epsilon-tantalum nitride (P-62m, #189)
functional: DFT (PBE)
mean density of states in a window of roughly ±0.2 eV centred on EF: 0.095 states/eV per atom

CdZnS2 (P-4m2), +1.2% biaxial strain in the (001) plane
functional: PBE+D3(BJ)
V/N: 23 A^3/atom

cubic LiF (lithium fluoride) (Fm-3m, #225), pressure: 3 GPa
functional: DFT (PBEsol)
a-axis length: 3.964 Å
crystal density: 2.766 g cm⁻³
nearest-neighbor distance averaged over all atoms: 1.982 Å
shortest F–X distance (X in the first shell): 1.982 Å
longest F bond length in the first coordination shell: 1.982 Å
ΔV/V0: -3.688 %
experiment: LiF (rock salt, Fm-3m) at ambient pressure: a = 4.025 Å; LiF (rock-salt, Fm-3m) at ambient pressure: density = 2.6 g/cm³

AlB2-type yttrium diboride
functional: LAK
V/N: 12 A^3/atom
experiment: volume = 11.98 Å³/atom (diffraction)